Calculated properties

C14H10 (P21), at 1.5 GPa by MACE-MPA-0+D3(BJ) (machine-learned potential) (remark: doubtful: it relaxed to a cell whose proportions differ from the given one's by over 8%) -> wavenumber of the lowest-lying optical phonon at the Brillouin zone centre (negative if imaginary) 49.16 cm^-1
SrIr3Ga2 (P6/mmm, no. 191), +1.12% [1-100]/[11-20] shear strain by r2SCAN (remark: doubtful) -> DOS near EF (about ±0.2 eV) 0.464 states/eV per atom
CrPt6Au (P4/mmm, no. 123), ferromagnetic (110) planes stacked antiferromagnetically by r2SCAN (remark: doubtful) -> energy difference ΔE relative to the ferromagnetically initialised solution -33.46 meV per Cr atom
MgCd3Se4 (C2/m) by r2SCAN -> atomic volume 22 Å³/atom
Y2CoWO6 (R-3, no. 148) by vdW-DF-cx -> DOS near EF (about ±0.2 eV) 0.600 states/eV per atom, spin polarization near EF -14.85 %, largest local spin magnetic moment μ_spin 1.951 μB
BaSrHf2O6 (R3m, no. 160), at the lattice parameters of BaSrTi2O6 by HSE06 (remark: doubtful) -> harmonic mean of the directional hole effective masses 1.077 m₀
Fe3Co4Sn2 (P-3m1) by PBEsol+DMFT -> calculated Eg 0.0 eV
Sn4TiS4Se6 (P3m1, no. 156) by HSE06+D3 -> atomic volume 25 Å³/atom
Ta2VMo5 (I4/mmm, no. 139) by r2SCAN -> E_form -0.1 eV atom⁻¹
CsSrCaO6Cl (R3, no. 146) by HSE06+BSE -> binding energy of the lowest Q = 0 exciton 1.664 eV
krypton (Kr) (P6_3/mmc, no. 194) by QSGW -> calculated Eg 12.5 eV [experimental value: Kr (Fm-3m): band gap 11.59 eV]
MgSc2Te4 (Ama2, no. 40) by PBEsol -> elastic Debye temperature θD 108.0 K
SrAl2O4 (P21), -1.5% biaxial strain in the (010) plane by r2SCAN -> calculated Eg (direct) 5.083 eV [experimental value: unstrained SrAl2O4 (P21): band gap 6.5 eV]
MnMoFe2As4 (Pm, no. 6) by HSE06 -> DOS near EF (about ±0.2 eV) 0.240 states/eV per atom, spin polarization near EF 47.30 %, largest local spin magnetic moment μ_spin 4.048 μB
neptunium disilicide (NpSi2) (C2/c, no. 15) by PET-OMat-S (machine-learned potential) -> atomic volume 18 Å³/atom
K2Sb2SSe3 (P1, no. 1), under 2 GPa pressure by HSE06 -> average electron effective mass 0.35 m₀
TlGaF6 (R-3, no. 148), (0001) plane strained biaxially by +1.5% by PET-OMAD-S+D3(BJ) (machine-learned potential) -> atomic volume 13 Å³/atom
copper(II) hexafluorozirconate (CuZrF6) (I4/m, no. 87) by SevenNet-l3i5 (machine-learned potential) -> wavenumber of the lowest-lying optical phonon at the Brillouin zone centre (negative if imaginary) -31.75 cm^-1
zirconium germanate (ZrGeO4) (P2_1/c, no. 14) by r2SCAN -> ρ_calc 5.725 g/cm^3, mean nearest-neighbour distance 1.921 Å, cell length a 5.520 Å, lattice parameter b 4.664 Å, c lattice constant 5.499 Å, lattice parameter β (conventional cell) 111.0 deg
Ag2Zn2AlGaSe6 (P1, no. 1) by r2SCAN -> harmonic mean of the directional hole effective masses 0.896 m₀, arithmetic mean of the Voigt and Reuss shear moduli 21.82 GPa, Young's modulus E in the Hill approximation 58.37 GPa, ν (Hill average) 0.338, isotropic aggregate VP 4.113 km/s
Ba2Fe2O5 (P4/mmm), spins up-up-down-down by PBEsol (remark: doubtful) -> relative energy ΔE (FM start = 0) -3.588 meV per Fe atom
γ-molybdenum monocarbide, +2% axial strain along [1-100] at fixed cross-section by MACE-MPA-0 (machine-learned potential) -> strain-induced change in total energy 6.687 meV/atom, uniaxial stress σ (positive in tension) 10.33 GPa
Sn3Si3N8 (R3) by PET-OMat-S (machine-learned potential) -> wavenumber of the lowest-lying optical phonon at the Brillouin zone centre (negative if imaginary) 113.0 cm^-1
NiPd2CuSn4 (C2/m, no. 12), +2.4% axial strain along [001] at fixed cross-section by r2SCAN -> DOS near EF (about ±0.2 eV) 0.462 states/eV per atom, strain-induced change in total energy 4.659 meV/atom, uniaxial stress σ (positive in tension) 3.166 GPa